DFT results

1. Pb₃Hg₄Se₂Te₅ (space group #160): DFT-HSE06 calculated E_gap 0.65 eV
2. HgZn3S3Te (space group R3m), -0.8% biaxial strain in the (0001) plane: Stillinger-Weber (force field) mean atomic volume 22.9 Å³ per atom
3. lithium niobate-type TiFeO₃: DFT (LDA) DOS within ~0.2 eV of EF 0.441 states/eV per atom, spin polarization around the Fermi energy -99.99 %, maximum site-projected spin moment 3.719 Bohr magnetons; vs experiment: TiFeO3 (R-3): ordered moment 4 μB (for Fe, approximate, neutron diffraction)
4. C₂H₈N₄O₃ (space group #14), at 1 GPa: optB86b-vdW electron band mass 2.40 m₀
5. PbP (space group #164): r2SCAN+D3(BJ) mean atomic volume 23.9 Å³ per atom
6. V₅OsSi₂ (space group #115): DFT (LDA) DOS within ~0.2 eV of EF 0.503 states/eV per atom
7. N-Nb₂O₅ (space group #12), +3% biaxial strain in the (100) plane, other dimensions held: r2SCAN+rVV10 electron band mass 0.73 m₀; vs experiment: unstrained Nb2O5 (phase not stated): electron mass 3 m_e (density-of-states)
8. SnSeTe (space group #12), -0.5% biaxial strain in the (100) plane: DFT-PBEsol maximum distance from Te to its first-shell neighbors 3.262 Å, strain along the (100) plane normal 0.908 %
9. ordered Hf₁.₅Ti₁.₅Ru₂Ir (space group #123): DFT-r2SCAN mean atomic volume 15.8 Å³ per atom
10. La₂FeO₄ (space group #69): DFT-PBEsol (remark: doubtful: it relaxed to a cell whose proportions differ from the given one's by over 8%) DOS within ~0.4 eV of EF 0.338 states/eV per atom, spin polarization around the Fermi energy -51.65 %, maximum site-projected spin moment 2.474 Bohr magnetons
11. SrCaIrPtSn₄ (space group #38), -0.5% biaxial strain in the (001) plane: DFT-r2SCAN maximum distance from Sr to its first-shell neighbors 3.643 Å, strain along the (001) plane normal 0.491 %
12. Ti₃MnPd₄ (space group #123), -1.6% biaxial strain in the (001) plane: r2SCAN+rVV10 DOS within ~0.2 eV of EF 0.539 states/eV per atom
13. Pt: DFT-r2SCAN K0 273 GPa; vs experiment: bulk modulus 276 GPa (fcc)
14. Au2InBi2 (space group P21/m), +0.8% biaxial strain in the (100) plane: DFT-PBEsol mean atomic volume 25.8 Å³ per atom
15. ordered Cd₀.₇₅Mg₀.₂₅S₀.₅Te₀.₅ (space group #160): MACE-MPA-0 (machine-learned potential) lowest q = 0 optical phonon frequency ν_opt (minus sign if imaginary) 27.87 1/cm
16. CoGeO2 (space group Cm): r2SCAN+rVV10 (remark: not the ground state) mean Co-site bond distance (CN = 4) 1.978 Å
17. V₃CP (space group #63), -1% biaxial strain in the (001) plane: DFT-r2SCAN length of lattice vector a 3.080 Å, b 9.532 Å, c lattice constant 7.544 Å, calculated density 5.873 g/cm3, average nearest-neighbor distance 2.080 Å, min. V–1NN distance 1.975 Å
18. TiVN₂ (space group #166), -0.75% biaxial strain in the (0001) plane: DFT-r2SCAN DOS within ~0.2 eV of EF 0.569 states/eV per atom, ΔE vs. the undeformed cell 2.030 meV/atom, avg. in-plane stress (+ = tension) -4.336 GPa
19. ordered TlOCl₀.₅Br₀.₅ (space group #25): r2SCAN+D3(BJ) ΔEf -0.86 eV per atom
20. YCr₂AlO₆ (space group #146): DFT-HSE06 Hill-averaged shear modulus GH 103.5 GPa, polycrystalline Young's modulus (Hill) 266.4 GPa, C11 365.6 GPa, C12 171.2 GPa, C13 132.4 GPa, C33 296.6 GPa
21. SbP₅ (space group #8), -1.5% biaxial strain in the (001) plane: r2SCAN+D3(BJ) mean atomic volume 20.0 Å³ per atom
22. Ta2Co (space group I4/mcm), +2% biaxial strain in the (110) plane, other dimensions held: DFT-PBEsol ΔE vs. the undeformed cell 18.86 meV/atom, avg. in-plane stress (+ = tension) 9.624 GPa
23. CaAl₂As₂ (space group #194), on the lattice of CaTl2As2: DFT-r2SCAN C33 68.44 GPa, C44 24.76 GPa, isotropic Poisson ratio (VRH) 0.072, isotropic aggregate VP 4.626 km/s, polycrystalline shear wave velocity 3.142 km/s, Debye temperature (elastic) 333.9 K
24. YCrFeCoC (space group #47), -1.5% biaxial strain in the (001) plane: PBEsol+DMFT long-time d-shell moment in the paramagnet (maximum over sites) 1.462 Bohr magnetons, max. instantaneous d moment 2.346 Bohr magnetons
25. HfNb₉ (space group #123): GFN1-xTB (tight binding) mean atomic volume 19.9 Å³ per atom
26. MgAuSb (space group #216): TM mean atomic volume 22.2 Å³ per atom
27. ZnNbVO₆ (space group #8), +1% uniaxial strain along [100]: rSCAN calculated minimum direct energy gap 2.809 eV
28. wolframite-type NiMoO₄: DFT-HSE06 calculated E_gap 2.81 eV; vs experiment: band gap 1.7 eV (polycrystal, 295 K, optical reflectance edge)
29. Na₂Te₅ (space group #12): DFT-PBEsol DOS within ~0.2 eV of EF 0.161 states/eV per atom
30. ordered Mg₀.₂₅Cd₀.₇₅S₀.₂₅Te₀.₇₅ (space group #156): PET-OMat-S (machine-learned potential) C44 11.85 GPa, isotropic Poisson ratio (VRH) 0.337, isotropic aggregate VP 3.333 km/s, polycrystalline shear wave velocity 1.652 km/s, Debye temperature (elastic) 172.2 K
31. PbZn₃SSe₃ (space group #156): DFT-PBEsol mean atomic volume 24.6 Å³ per atom
32. TiMnO₄ (space group #14): DFT-r2SCAN mean atomic volume 9.8 Å³ per atom